Nb₆PdSn (Pm3̄), wavelength: 633, thickness: 10 by DFT-r2SCAN => minimum ħω_p over polarizations 3.51 eV, reflectance R at λ = 633 nm 66 %, quasi-static Q_LSPR (−ε_1/ε_2) at 633 nm 0.21, lightness index L* 85, CIE a* -1, color coordinate b* 5
Pb₄OSe₃ (Pmmn) by r2SCAN+rVV10 => ΔE_f -0.77 eV per atom
GeO₂ (I4̄2d) by DFT-r2SCAN => volume per atom 16.0 Å3/atom; vs experiment: GeO2 (P42/mnm): volume = 9.23 Å³/atom (diffraction)
BaPtCd₂ (Cmcm) by PBEsol with the coupling to phonons => electronic heat capacity coefficient γ_el 6.97 mJ/(mol K²)
AlB2C (C2/m), no spin by DFT-r2SCAN => ρ 2.85 g/cm³, cohesive energy (E_coh) 5.55 eV per atom, DOS at E_F 0.277 per eV per atom
SrGa₂Br₅Cl (P2₁2₁2₁) by r2SCAN+rVV10 => calculated band gap 3.77 eV
Sr₂MgWO₆ (I4/m), temperature: 300 by Boltzmann equation in r2SCAN => mean phonon thermal conductivity at 300 K calculated with the r2SCAN functional 2.7 W/(m·K), r2SCAN BTE phonon thermal conductivity κ_ph in the direction of poorest heat conduction at 300 K 2.53 W/(m·K), max-to-min anisotropy ratio of the phonon thermal conductivity at 300 K from r²SCAN BTE calculations 1.17, mean ratio of phonon line width to phonon frequency at 300 K (DFT-BTE, r2SCAN) 3.7 %, proportion of κ_L due to wave-like phonon tunnelling at 300 K (Boltzmann equation, r2SCAN) 16 %
Dy₅ZrS₈ (Immm) by DFT-PBEsol (remark: 4f levels left out) => calculated band gap 0.00 eV
Hf₂BN (R3̄m) by PET-OMAD => MLIP-predicted thermal pressure coefficient αK_T at 300 K 3.87 MPa/K
ScNi₄H₄ (I4/m) by PBEsol, Reuss's bound at 300 K => PBEsol Reuss bulk modulus K_R at 300 K 156 GPa
Ti₃TaC₂N₂ (R3̄m) by r2SCAN+rVV10 => net magnetic moment μ 0.00 μB/atom
zinc-blende InSb (F4̄3m), wavelength: 270, thickness: 10 by DFT-r2SCAN (remark: only rough, in a semimetal) => middle principal plasma frequency normalised by the highest 1